{"compound": "Zn3CdSeSTe2", "space_group": "Cm, no. 8", "method": "r²SCAN+SOC", "volume [Å³/atom]": 26}
{"compound": "InLiSi2O6", "space_group": "Pmm2, no. 25", "method": "PBEsol", "volume [Å³/atom]": 10, "measured": "InLiSi2O6 (C2/c): volume = 11.19 Å³/atom (diffraction)"}
{"compound": "AlScIn2N4", "space_group": "Cm, no. 8", "system": "-2% uniaxial strain along [100]", "method": "AM05", "volume [Å³/atom]": 14}
{"compound": "Mn2LaCaO6", "space_group": "Fm-3m, no. 225", "method": "MACE-MPA-0 (machine-learned potential)", "volume [Å³/atom]": 12}
{"compound": "NaCl-type NaI", "system": "-1.5% uniaxial strain along [111]", "method": "PBEsol", "volume [Å³/atom]": 33, "measured": "unstrained NaI (Fm-3m): volume = 33.90 Å³/atom (diffraction)"}
{"compound": "W6Nb", "space_group": "Fmmm, no. 69", "system": "-1% uniaxial strain along [001]", "method": "PBE", "volume [Å³/atom]": 16}
{"compound": "Gd5CuBi3", "space_group": "P-62m", "method": "PBE+U", "volume [Å³/atom]": 28}
{"compound": "SnHfSr2O6", "space_group": "I4/m, no. 87", "system": "-2% biaxial strain in the (001) plane", "method": "MACE-MPA-0 (machine-learned potential)", "volume [Å³/atom]": 13}
{"compound": "Al2AsSb", "space_group": "R3m, no. 160", "system": "+3% uniaxial strain along [11-20]", "method": "LDA", "volume [Å³/atom]": 26}
{"compound": "SbCoS3", "space_group": "P4mm", "system": "at 5 GPa", "method": "PBEsol", "volume [Å³/atom]": 17}
{"compound": "In2Co2AuNi", "space_group": "P3m1, no. 156", "method": "WC", "volume [Å³/atom]": 15}
{"compound": "Sb2Te3", "space_group": "R-3m, no. 166", "method": "LDA", "volume [Å³/atom]": 31, "measured": "volume = 31.24 Å³/atom (diffraction)"}
{"compound": "ScGe2SbS5", "space_group": "P3m1", "method": "LDA", "volume [Å³/atom]": 20}
{"compound": "AlB2-type TiB2", "space_group": "P6/mmm", "method": "r2SCAN", "volume [Å³/atom]": 9, "measured": "volume = 8.59 Å³/atom (diffraction)"}
{"compound": "In4AlGaSb6", "space_group": "P3m1", "system": "-2.4% biaxial strain in the (0001) plane", "method": "PBE", "volume [Å³/atom]": 33}
{"compound": "GaGe", "space_group": "P63mc", "method": "PET-MAD-S 1.6 (machine-learned potential)", "volume [Å³/atom]": 23}
{"compound": "HfZr2MoSi4", "space_group": "Pmmm", "system": "at 10 GPa", "method": "PET-OMAD-S (machine-learned potential)", "volume [Å³/atom]": 15}
{"compound": "α-Ti", "space_group": "P63/mmc", "system": "+0.8% biaxial strain in the (0001) plane", "method": "MEAM (force field)", "volume [Å³/atom]": 18, "measured": "unstrained Ti (P63/mmc): volume = 17.66 Å³/atom (diffraction)"}
{"compound": "Ga5As2Sb3", "space_group": "R3m, no. 160", "system": "+1.5% uniaxial strain along [0001]", "method": "PBE", "volume [Å³/atom]": 28}
{"compound": "CuGaTe2", "space_group": "R3m", "method": "PET-MAD-S 1.6 (machine-learned potential)", "volume [Å³/atom]": 28}
{"compound": "HgCdCs2H6", "space_group": "Fm-3m, no. 225", "method": "PBE+SOC", "volume [Å³/atom]": 16}
{"compound": "NbZrHfN3", "space_group": "I4mm, no. 107", "system": "+1.6% biaxial strain in the (001) plane", "method": "PET-MAD-S 1.6 (machine-learned potential)", "volume [Å³/atom]": 12}
{"compound": "ZrHfC2", "space_group": "R-3m, no. 166", "system": "-1% biaxial strain in the (0001) plane", "method": "LDA", "volume [Å³/atom]": 12}
{"compound": "Nb3TaN4", "space_group": "P-6m2, no. 187", "system": "+1% biaxial strain in the (10-10) plane", "method": "LDA", "volume [Å³/atom]": 10}
{"compound": "SnGe2O6", "space_group": "C2", "system": "+2% biaxial strain in the (010) plane", "method": "PBEsol", "volume [Å³/atom]": 15}
{"compound": "Sn2Ge3Si3", "space_group": "Cm, no. 8", "method": "PBEsol", "volume [Å³/atom]": 24}
{"compound": "MoZrLi2O6", "space_group": "R3, no. 146", "method": "PET-OMAD-S (machine-learned potential)", "volume [Å³/atom]": 11}
{"compound": "GaAl", "space_group": "R-3m", "method": "LDA", "volume [Å³/atom]": 16}
{"compound": "Mn2PBr", "space_group": "Cm, no. 8", "system": "-1% uniaxial strain along [100]", "method": "PBE", "volume [Å³/atom]": 20}
{"compound": "NbHfO4", "space_group": "R-3m, no. 166", "system": "-3% biaxial strain in the (0001) plane", "method": "PET-OMat-S (machine-learned potential)", "volume [Å³/atom]": 11}
{"compound": "Sn3Ge", "space_group": "P-4m2, no. 115", "system": "-0.8% biaxial strain in the (001) plane", "method": "PET-OMAD-S (machine-learned potential)", "volume [Å³/atom]": 31}
{"compound": "MoLa2SbSe2", "space_group": "P-4m2, no. 115", "system": "at 2 GPa", "method": "LDA", "volume [Å³/atom]": 25}